Calculated properties

## monoclinic Nb2WVO8 [C2/m]
revPBE results
remark: not the ground state
net magnetic moment μ: 0.19 Bohr magnetons per atom

## cubic AgNi2Al [F-43m], at 3 GPa
LAK results
calculated bandgap energy: 0.00 eV

## wurtzite indium phosphide
GW (G₀W₀@PBE) results
calculated bandgap energy: 0.98 eV
measured: InP (P63mc): band gap = 1.42 eV (nanostructure, 300 K, photoluminescence)

## monoclinic Ge3Si [C2/m], -1% biaxial strain in the (001) plane
Tersoff (force field) results
softest optical mode frequency at q = 0 (negative if unstable): 113.3 cm⁻¹

## Al7P6As [Cm]
PET-MAD-S 1.6 (machine-learned potential) results
B_0: 78 GPa

## tetragonal NbZrSi2O8 [I-4m2], -1.5% biaxial strain in the (110) plane
DFT-PBEsol results
a-axis lattice constant: 6.610 Å
c: 5.835 Å
density: 4.800 g/cc
average nearest-neighbor distance: 1.709 Å
shortest Zr–X distance (X in the first shell): 2.140 Å
longest Zr–X distance (X = first-shell neighbor): 2.218 Å

## hexagonal La2SSe2 [P-6m2], +1.2% biaxial strain in the (10-10) plane
PET-MAD-S 1.6+D3(BJ) (machine-learned potential) results
total energy per atom referenced to zero strain: 1.526 meV/atom
average in-plane stress (tensile positive): 0.625 GPa

## monoclinic Sn2OF2 [C2/m], +0.8% biaxial strain in the (100) plane
hybrid DFT (HSE06) results
remark: doubtful: the cell may not be fully relaxed
calculated direct gap E_g,dir: 3.492 eV

## Ta3MoSe8, two-dimensional crystal
DFT (LDA) results
formation enthalpy: -0.72 eV per atom

## AgIn [C2/m], -2.4% biaxial strain in the (001) plane
DFT (r2SCAN) results
calculated bandgap energy: 0.00 eV

## cubic K2SiF6 [Fm-3m], +3% uniaxial strain along [111], other dimensions held
HSEsol results
calculated direct gap E_g,dir: 9.587 eV
measured: unstrained K2SiF6 (Fm-3m): optical gap = 9.6 eV (powder, 7.3 K, exciton peak in synchrotron VUV luminescence excitation spectrum)

## trigonal Ga3AlN4 [P3m1], -1.6% uniaxial strain along [0001]
GFN1-xTB (tight binding) results
volume per atom: 12.7 Å³/atom

## trigonal KPtS6I [P312]
MACE-MPA-0 (machine-learned potential) results
formation enthalpy: 0.03 eV per atom

## rhombohedral PbSi5N8 [R-3m]
DFT-PBEsol results
directional harmonic mean hole mass ⟨1/m_h*⟩⁻¹: 0.942 mₑ
VRH shear modulus G: 188.3 GPa
VRH Young's modulus: 452.1 GPa
C11: 534.2 GPa
C12: 133.2 GPa

## hexagonal SnReS4 [P-6m2]
optB88-vdW results
softest optical mode frequency at q = 0 (negative if unstable): 19.39 cm⁻¹

## monoclinic Hf3Zr2C4N [Cm], -1% biaxial strain in the (100) plane
PET-OMat-S (machine-learned potential) results
volume per atom: 12.4 Å³/atom